Within DFT (LDA), NaN3 [C2/m] is found to have a theoretical Eg of 3.82 eV.
Within DFT-PBEsol, the (010) surface of Y2GaSn2As [Amm2] (8.8 Å film) is found to have a theoretical Eg of 0.00 eV.
HgIn2Se4 [C2] was studied in mBJ, where its theoretical Eg equals 1.54 eV. In the lab, HgIn2Se4 (I-4) shows a band gap of 1.45 eV.
Within r²SCAN+D4, the (11-20) facet of layered α-LiAlO₂ (7.0 Å thick film) is found to have a theoretical Eg of 3.89 eV.
The (0001) facet of beta-Si₃N₄ (7.3 Å thick film) was studied in DFT-PBEsol, where its theoretical Eg equals 1.90 eV. Experiment gives bulk Si3N4 (amorphous) a band gap of 5.0 eV (stoichiometric).
Within DFT-PBEsol, columbite TiO₂ is found to have a theoretical Eg of 2.66 eV. Experimentally, TiO2 (Pbcn) has an optical gap of 3.18 eV (nanostructure, roughly, taken as an indirect gap, at an unstated temperature, by EELS and diffuse reflectance, on a nanocrystalline powder).
monoclinic TaTi₂Ge₂Si₄ [P2] was studied in optB88-vdW, where its theoretical Eg equals 0.00 eV.
The (110) surface of Ba2PtH6 [Cmce] (5.4 Å film) was studied in DFT-PBEsol, where its theoretical Eg equals 1.98 eV.
The (110) surface of 3C-SiC [F-43m] (6.2 Å film, hydrogen-capped) was studied in HSE06@PBE, where its theoretical Eg equals 3.43 eV. In the lab, bulk SiC (β (cubic, diamond-type), F-43m) shows a band gap of 2.2 eV.
The (100) facet of monoclinic YAl₂N₃ [P2₁/m] (16.7 Å thick film) was studied in DFT-PBEsol, where its theoretical Eg equals 0.00 eV.
Within PBEsol+D3, tetragonal CsKAgBiI₂Br₄ [I-4m2] is found to have a theoretical Eg of 0.83 eV.
Within HSE06@PBE, a free-standing 2D crystal of trigonal InGaSSe [P3m1] (4L) is found to have a theoretical Eg of 1.45 eV.